First-principles data

Within MACE-MPA-0 (machine-learned potential), TiNiSi (F-43m) is found to have a volume of 14.4 Å³ per atom. As measured, TiNiSi (Pnma) has a volume of 13.19 Å³/atom (diffraction).
The neutral N vacancy in Nb5CN4 (I4/m) (30-atom supercell, referenced to the pure elements) was studied in GGA-PBEsol, where its formation energy equals 1.66 eV.
the (010) HfTiO4 surface (Pc) (10.5-Å-thick slab) was studied in optB88-vdW, where its electron affinity equals 5.06 eV.
the (110) LiCrRu2 surface (Fm-3m) (10.3-Å-thick slab) was studied in GGA-PBE (remark: doubtful), where its mean distance to the nearest neighbour equals 2.462 Å, its distance between the film's outermost nuclei equals 10.37 Å and its shortest distance between two atoms equals 2.336 Å.
the (010) CdZn2SSe2 surface (Cm) (8.1-Å-thick slab) was studied in HSE06+D3(BJ), where its calculated band gap equals 2.79 eV.
Within GGA-PBE, the (100) MgMn2Ir surface (Ama2) (9.0-Å-thick slab) (remark: not the ground state) is found to have a work function of 4.16 eV.
the (0001) beta-Si3N4 surface (5.8-Å-thick slab) was studied in rVV10 (remark: doubtful: it includes the strain energy of another functional's geometry), where its surface energy equals 2.84 J/m². Experimentally, Si3N4 (phase not stated) has a mean surface energy of 1.8 J/m² (clean powder).
Within GGA-PBEsol, Al2In2PAs3 (Pmm2) is found to have a formation energy of -0.33 eV per atom.